DFT results

InGaAl5Sb7 (R3m) | HSE06 | elastic Debye temperature 277.9 K
Ta2CrOs (P4/mmm) | HSE06 | elastic Debye temperature 387.3 K
PdGe (Cmcm) | r2SCAN | elastic Debye temperature 225.1 K; vs expt.: PdGe (orthorhombic MnP-type, Pnma): Debye temperature 299 K (ceramic, calorimetric, low-temperature specific heat fit below 6 K)
MnCo2Si (Fm-3m), cell parameters taken from MnRh2Si | r2SCAN | elastic Debye temperature 426.1 K; vs expt.: unstrained MnCo2Si (Fm-3m): Debye temperature 520 K (calorimetric, low-temperature specific heat)
Ga3InN2As2 (Pm) | MACE-MPA-0 (machine-learned potential) | elastic Debye temperature 293.1 K
MgCdZnS3 (P6_3mc) | PBEsol | elastic Debye temperature 281.9 K
FrCu3S2 (P-3m1) | vdW-DF2 (remark: doubtful: it relaxed to a cell whose proportions differ from the given one's by over 8%) | elastic Debye temperature 126.8 K
ordered Sn0.0625Ge0.125Si0.8125 (P-42m) | PBEsol | elastic Debye temperature 508.5 K
Hf3Rh (Cmcm) | PBEsol | elastic Debye temperature 198.0 K
MoRh2 (I4/mmm) | PBEsol | elastic Debye temperature 471.2 K
ScGaInAlN4 (Pm) | r2SCAN | elastic Debye temperature 534.8 K
AuGa (P21/m), on the lattice of AuAl | r2SCAN | elastic Debye temperature 227.3 K